We ran PET-OMat-S (machine-learned potential) on CsNa2TaSe3O (space group Cm) (at 2 GPa) and found that its volume is 27.2 Å^3/atom. When Ag2ZnSiSSe3 (space group Cm) (Cm order with 50% unlike pairs) is calculated with PET-OMAD-S (machine-learned potential), the volume is 22.7 Å^3/atom. We ran GAM on TiNi5Cu2 (space group I4/mmm) (-1.6% biaxial strain in the (001) plane) and found that its volume is 11.7 Å^3/atom. We ran GGA-PBEsol on CsSn4Bi3 (space group P4/mmm) and found that its formation enthalpy is -0.07 eV atom⁻¹. When MoAu3Ni (space group C2/c) is calculated with optPBE-vdW, the density of electronic states g(E) within roughly 0.2 eV on either side of the Fermi level is 0.871 states/eV per atom. When chalcopyrite AgAlSe2 (space group I-42d) (+0.5% biaxial strain in the (001) plane) is calculated with r²SCAN, the strain-induced change in total energy is 0.195 meV per atom and the average in-plane stress (tensile positive) is 0.258 GPa. We ran HSE on Cd4Hg2SeSTe4 (space group C222) and found that its longest center-to-vertex distance in the Se coordination polyhedron is 2.707 Å. We ran BEEF-vdW on Sc2GeO4 (space group Fd-3m) (at 4 GPa) and found that its volume is 13.2 Å^3/atom. We ran HSE on Ti3TaC3 (space group Cmcm) (+1.6% biaxial strain in the (010) plane, other dimensions held) and found that its density of electronic states g(E) within roughly 0.4 eV on either side of the Fermi level is 0.292 states/eV per atom, its strain-induced change in total energy is 10.76 meV per atom and its average in-plane stress (tensile positive) is 8.945 GPa. We ran r2SCAN+D3(BJ) on NbMo3Se7Te (space group P3m1) (-2% biaxial strain in the (0001) plane) and found that its εzz (z normal to the (0001) plane) is 0.882 %. When Fe4NiGa5 (space group P4/mmm) is calculated with rev-vdW-DF2, the net magnetic moment μ is 0.19 μB/atom. When Sc4Sb2BiP (space group P-3m1) is calculated with r2SCAN+SOC, the density of electronic states g(E) within roughly 0.2 eV on either side of the Fermi level is 0.220 states/eV per atom. When IrAl (space group P213) is calculated with MS2 (remark: doubtful: it includes the strain energy of another functional's geometry), the formation enthalpy is -0.78 eV atom⁻¹. Experimentally, IrAl (Pm-3m) has a formation enthalpy of -185 kJ/mol, or -0.961 eV per atom (give or take 0.018, by direct synthesis calorimetry). We ran r²SCAN on IrCoCu2Al6 (space group P-3m1) (P-3m1 order with 33% unlike pairs) and found that its formation enthalpy is -0.52 eV atom⁻¹. When Ru2Pt7 (space group P-31m) is calculated with DFT-LDA, the volume is 14.4 Å^3/atom. When C20Br14N4 (space group P-1) (at 3 GPa) is calculated with r2SCAN+D3(BJ), the volume is 16.6 Å^3/atom. When HfPd2In (space group P4/mmm) is calculated with r²SCAN (remark: doubtful), the average electron speed at the Fermi level is 5.407 10⁵ m/s. When CdAl2SnO6 (space group P-3m1) (+2% biaxial strain in the (0001) plane) is calculated with HSE, the theoretical E_gap is 0.33 eV. We ran PET-OMat-S (machine-learned potential) on Pt5Cu2Al7 (space group Cmmm) and found that its minimum optical phonon frequency ω_min at the Γ point (imaginary modes negative) is 26.12 cm-1. We ran r²SCAN on ordered Ga0.375Al0.625As (space group Cm) (+0.75% uniaxial strain along [001]) and found that its volume is 22.9 Å^3/atom. When HfZrCo2Zn2 (space group Amm2) (+3% shear strain between [010] and [100]) is calculated with r²SCAN, the nearest-neighbor distance averaged over all atoms is 2.539 Å, the shortest bond length from Zr to its first coordination sphere is 2.642 Å and the longest center-to-vertex distance in the Zr coordination polyhedron is 3.357 Å. When SrRuCuZn (space group R3m) is calculated with r²SCAN (remark: doubtful), the average electron speed at the Fermi level is 4.353 10⁵ m/s. We ran PBEsol+D3(BJ) on beta-tetrathiafulvalene (C6H4S4) (at 0.5 GPa) and found that its theoretical E_gap is 1.50 eV. When KBa2O6I (space group R-3) is calculated with SevenNet-l3i5 (machine-learned potential), the minimum optical phonon frequency ω_min at the Γ point (imaginary modes negative) is 49.89 cm-1. We ran MGGAC on Na2MnF6 (space group C2/m) (on the lattice of Ag2MnF6) and found that its net magnetic moment μ is 0.33 μB/atom. We ran revTPSS on MgGa2Te4 (space group C2) and found that its volume is 32.3 Å^3/atom. When Mn2FeCo (space group Amm2) (+1% biaxial strain in the (001) plane, other dimensions held) is calculated with r²SCAN, the density of electronic states g(E) within roughly 0.2 eV on either side of the Fermi level is 1.292 states/eV per atom, the strain-induced change in total energy is 4.377 meV per atom and the average in-plane stress (tensile positive) is 6.835 GPa. We ran rev-vdW-DF2 on HfZr2STe5 (space group Cm) (+1% biaxial strain in the (001) plane, other dimensions held) and found that its theoretical E_gap is 0.00 eV. When SbCl5 (space group P21/c) (at 2 GPa) is calculated with r2SCAN+D3(BJ), the unit-cell parameter a is 9.243 Å, the unit-cell parameter b is 11.33 Å, the c is 11.77 Å, the crystallographic density Dx is 3.397 g cm⁻³, the nearest-neighbor distance averaged over all atoms is 2.358 Å and the shortest bond length from Cl to its first coordination sphere is 2.308 Å. We ran HSE on K4Au2PBi (space group Amm2) (+2% uniaxial strain along [100]) and found that its volume is 33.1 Å^3/atom. When MgB4 (space group Pnma) (+1.2% biaxial strain in the (100) plane) is calculated with r²SCAN, the theoretical minimum direct band gap is 0.908 eV. We ran DFT-LDA on V3Al2 (space group P4/mbm) (at 10 GPa) and found that its density of electronic states g(E) within roughly 0.2 eV on either side of the Fermi level is 0.506 states/eV per atom.